Computed values

Calculations on Al7N4P3 [R3m] with PET-MAD-S 1.6 (machine-learned potential) (remark: without LO-TO splitting) yield a top zone-centre optical mode of 800 cm-1.

With DFT (PBE), we obtain for Mg₂BePAs [P3m1] a density of 3.017 g/cm³, a mean NN distance of 2.501 Å, a lattice constant a of 3.980 Å, a cell length c of 6.562 Å and a ⟨d_NN⟩ (Be site, 4-fold coordination) of 2.462 Å.

Calculations on MgSn2TeO6 [Fm-3m] (on the lattice of MgPb2TeO6) with DFT (PBEsol) yield a m_h* (harmonic average over directions) of 0.557 m₀.

Calculations on Sc₂InN₃ [I4/mmm] with HSEsol yield a calculated energy band gap of 1.53 eV.

With r²SCAN+rVV10, we obtain for NbSiCSn [R3m] a density of 6.269 g/cm³, a mean NN distance of 2.151 Å, a lattice constant a of 3.151 Å, a cell length c of 46.54 Å and a first-shell ⟨d⟩ at the Nb site of 2.702 Å.

With r²SCAN+D3(BJ), we obtain for TiReS4 [P-6m2] (on the lattice of WReS4) a total magnetic moment per atom of 0.12 μB per atom.

Calculations on Ta2NbAsO10 [Amm2] with DFT (PBE) (remark: doubtful) yield a m_e* of 1.77 m₀.

Calculations on Sc5V2C7 [Cmmm] with DFT (PBE) yield a calculated k-mesh bandgap (can be wider than the actual bandgap, values under 0.1 eV given as 0) of 0.00 eV.

With DFT (r2SCAN), we obtain for Ta₃VO₁₀ [Pm] (ε_[100] = -2%, uniaxial) a strain energy of 6.004 meV per atom and a uniaxial tensile stress (negative in compression) of -8.056 GPa.

With MACE-MPA-0 (machine-learned potential), we obtain for YLu₃Ni₄Sb₄ [P4̄3m] (remark: without LO-TO splitting) a top zone-centre optical mode of 208 cm-1.

With DFT (PBE), we obtain for ordered Zr₀.₅Hf₀.₅N [Pmmn] a density of 10.36 g/cm³, a mean NN distance of 2.274 Å, a lattice constant a of 3.173 Å, a lattice parameter b of 5.470 Å, a cell length c of 5.500 Å and a ⟨d_NN⟩ (Hf site, 6-fold coordination) of 2.269 Å.

With DFT (PBEsol), we obtain for Mg3CdS4 [P-43m] a m_h* (harmonic average over directions) of 0.578 m₀.

With DFT (PBE), we obtain for Cd₃Tl [R3̄m] a K_0 of 31 GPa.

With r²SCAN+rVV10, we obtain for MnCl₃ [P3₂12] (remark: not the ground state) a largest on-site spin moment of 3.613 μ_B.

Calculations on ordered Ge₁.₅Si₁.₅N₄ [Imm2] with PBE+D3 yield a m_e* of 0.36 m₀.

With DFT (r2SCAN), we obtain for VSi₂ [I4/mmm] a mean density of states in a window of roughly ±0.2 eV centred on E_F of 0.382 states/eV per atom and a mean Fermi velocity ⟨v_F⟩ of 5.363 10⁵ m/s.

As measured, Cd0.25Zn0.75O (alloy, P63mc) has a band gap of 2.46 eV (film, near-band-edge luminescence). Calculations on ordered Cd₀.₂₅Zn₀.₇₅O [Pm] (+2% strain along the [010] axis, no transverse cell relaxation) with DFT (PBEsol) yield a calculated energy band gap of 0.25 eV.

Measurements on Ag (Fm-3m) find a bulk modulus of 103.6 GPa (single crystal, from (C11+2C12)/3, ultrasonic). With PET-OMAD-S (machine-learned potential), we obtain for 3C-Ag a K_0 of 112 GPa.

With SevenNet-l3i5+D3(BJ) (machine-learned potential), we obtain for CaZrO₃ [P3m1] ((0001)-plane biaxial strain: -1%) a frequency of the lowest Γ-point optical mode (negative values denote imaginary frequencies) of 160.6 cm-1.

When GaP (F-43m) is measured, the formation enthalpy is -24.4 kcal/mol (sphalerite, 298 K, dissociation pressure). With DFT (PBE), we obtain for zinc-blende GaP [F-43m] an E_form of -0.42 eV per atom.

With PET-OMat-S (machine-learned potential), we obtain for ordered Ta₀.₅Nb₀.₅Co₃ [P4/mmm] an E_form of -0.20 eV per atom.

Calculations on PbRu₃O₈ [Cmmm] ((001)-plane biaxial strain: -1%) with DFT (LDA) yield an atomic volume of 10.9 Å^3/atom.

With DFT (PBEsol), we obtain for Pt₃NiGe₂Si₂ [Pm] ((100)-plane biaxial strain: +2%) a mean density of states in a window of roughly ±0.2 eV centred on E_F of 0.332 states/eV per atom, a strain energy of 7.762 meV per atom and a mean in-plane stress σ_∥ (positive = tensile) of 3.839 GPa.

Calculations on CaOsO₃ [I4/mcm] with DFT (LDA) (remark: doubtful: it includes the strain energy of another functional's geometry) yield an E_form of -2.06 eV per atom.